Calculated properties

As measured, SrTiO3 (cubic perovskite, Pm-3m) has an ionisation energy of 7.5 eV ((001) face, photoelectron spectroscopy). HSE06 predicts that the (11-20) surface of SrTiO3 (R-3c) (ending in 2 O over O, from the bulk band edges) has an IP of 7.2 eV.

r²SCAN+rVV10 gives the (0 0 1) face of Sn2ZnCdAs4 (#82) (terminated by a half layer of As over ZnSn, from the bulk band edges) an IP of 5.1 eV.

HSE06 gives the (1 0 0) face of C10H12MnN2O6 (#15) (terminated by a half layer of H over H, from the bulk band edges) an IP of 5.4 eV.

HSE06 gives the (1 0 -1) face of UO5Se (#11) (terminated by Se (out of O2Se) over 2 O, 2 O (out of O2Se) and O, from the bulk band edges) an IP of 8.1 eV.

r²SCAN predicts that the (1 1 1) face of WSr3O6 (#12) (terminated by O over O and O, from the bulk band edges) has an IP of 5.7 eV.

r²SCAN gives the (1 1 2) face of scheelite-type CaSeO4 (terminated by O over O, O and O, from the bulk band edges) an IP of 8.3 eV.

HSE06 gives the (0001) face of Nb4Sr5O15 (#165) (terminated by Sr over 3 O, from the bulk band edges) an IP of 6.4 eV.

r²SCAN+rVV10 gives the (1 0 2) face of Ga4MnMgSe8 (#81) (terminated by Se over MnGa2Se3, from the bulk band edges) an IP of 6.3 eV.